{"compound": "PtCoSi2 (010)", "space_group": "Pmc21, no. 26", "system": "11.8 Å film", "method": "DFT (PBEsol)", "N(E) within ~0.2 eV of EF [states/eV per atom]": 0.312}
{"compound": "Be2Cd2S3Te (11-20)", "space_group": "P3m1, no. 156", "system": "7.8 Å film", "method": "DFT (PBE)", "ionization potential [eV]": 5.41}
{"compound": "La5YO9", "space_group": "P3m1", "system": "neutral O vacancy (site 2 of 9), 45-atom cell", "method": "DFT (PBEsol)", "average outward displacement of the defect's nearest neighbors [Å]": 0.103, "maximum atomic displacement in the host lattice [Å]": 0.117}
{"compound": "C15 V2Zr", "space_group": "Fd-3m, no. 227", "system": "Hf dopant on a Zr site, 25% Hf", "method": "DFT-LDA", "N(E) within ~0.4 eV of EF [states/eV per atom]": 1.675}
{"compound": "SiS2", "space_group": "Pa-3", "system": "(001) surface, 8.5 Å film", "method": "revPBE", "remark": "doubtful: the cells may differ in a second way, such as a distortion that only some of them made, so their differences needn't come from the stated change", "ionization potential [eV]": 4.94}
{"compound": "ordered Sn0.1Ge0.9", "space_group": "R3m, no. 160", "method": "DFT (PBEsol)", "N(E) within ~0.4 eV of EF [states/eV per atom]": 0.062}
{"compound": "TiRuO4 (010)", "space_group": "Cmmm, no. 65", "system": "10.0 Å film", "method": "DFT (PBE)", "magnetic moment per atom [Bohr magnetons per atom]": 0.25}
{"compound": "NiFeP4 (110)", "space_group": "P2/m, no. 10", "system": "10.0 Å film", "method": "DFT-LDA", "remark": "doubtful", "electron work function [eV]": 5.32}
{"compound": "MgSnS2", "space_group": "P4/mmm", "system": "(110) surface, 8.4 Å film", "method": "PET-OMAD-S (machine-learned potential)", "surface formation energy [J m⁻²]": 0.25}
{"compound": "Al2CuCo (010)", "space_group": "Cmmm, no. 65", "system": "9.8 Å film", "method": "r2SCAN meta-GGA", "computed band gap [eV]": 0.00}
{"compound": "RuMoP (10-10)", "space_group": "P-62m, no. 189", "system": "21.0 Å film", "method": "DFT (PBE)", "surface formation energy [J m⁻²]": 2.49}
{"compound": "MnSe", "space_group": "C2/m, no. 12", "system": "I dopant on a Se site, under +2% of biaxial strain in the (11-20) plane, 1 in 18", "method": "DFT (PBEsol)", "computed widest band gap in the vicinity of the Fermi level [eV]": 0.376, "computed gap between the highest occupied and lowest unoccupied levels [eV]": 0.000, "experimental value": "undoped MnSe (NaCl type, Fm-3m): band gap 2.5 eV"}
{"compound": "GaSb", "system": "neutral Ga vacancy, 32-atom cell", "method": "r2SCAN meta-GGA", "computed widest band gap in the vicinity of the Fermi level [eV]": 0.408, "computed gap between the highest occupied and lowest unoccupied levels [eV]": 0.000, "experimental value": "undoped GaSb (zincblende, F-43m): band gap 0.75 eV (300 K)"}
{"compound": "Sn2K2CTe (11-20)", "space_group": "P3m1, no. 156", "system": "5.7 Å film", "method": "DFT-LDA", "N(E) within ~0.2 eV of EF [states/eV per atom]": 0.235}
{"compound": "Zn2AsBr", "space_group": "R3m, no. 160", "system": "2D form, 1 layer", "method": "optB88-vdW", "computed band gap [eV]": 0.29}
{"compound": "RuB2-type OsB2", "system": "Fe dopant on an Os site, 1 in 8", "method": "r2SCAN meta-GGA", "N(E) within ~0.4 eV of EF [states/eV per atom]": 0.235}
{"compound": "WMoSTe3", "space_group": "Pmc21", "system": "sheet, 2 layers", "method": "DFT (PBEsol)", "computed band gap [eV]": 0.63}
{"compound": "ordered Sc0.5Ga0.5N (11-20)", "space_group": "P3m1, no. 156", "system": "5.1 Å film", "method": "HSE06 hybrid DFT", "ionization potential [eV]": 5.05}
{"compound": "GaSc2N3 (010)", "space_group": "Immm, no. 71", "system": "6.8 Å film", "method": "DFT (PBEsol)", "E_vac − E_CBM [eV]": 3.12}
{"compound": "ordered Cs0.5Rb0.5F (11-20)", "space_group": "R-3m, no. 166", "system": "8.4 Å film", "method": "r2SCAN meta-GGA", "remark": "doubtful: it includes the strain energy of another functional's geometry", "surface formation energy [J m⁻²]": 0.32}
{"compound": "ordered HgS0.5Te0.5", "space_group": "P3m1, no. 156", "system": "Ag dopant on a Hg site (next to 1 S and 3 Te), 1 in 18", "method": "DFT (PBEsol)", "length of lattice vector a [Å]": 4.345, "lattice parameter c [Å]": 7.248, "⟨dNN⟩ (dopant site, 4-fold coordination) [Å]": 2.632, "relative change in volume per atom [%]": -1.143}
{"compound": "CsRbCu2Hf2N4", "space_group": "I-42m", "method": "PET-OMAD-S (machine-learned potential)", "enthalpy of formation [eV atom⁻¹]": -0.68}
{"compound": "AuCu3-type Ga3Lu", "method": "MACE-MPA-0 (machine-learned potential)", "cell volume per atom [Å3/atom]": 18.6, "experimental value": "volume 18.11 Å³/atom (diffraction)"}
{"compound": "Sb2Ge3O9", "space_group": "P63/m, no. 176", "method": "r2SCAN+D3(BJ)", "enthalpy of formation [eV atom⁻¹]": -1.71}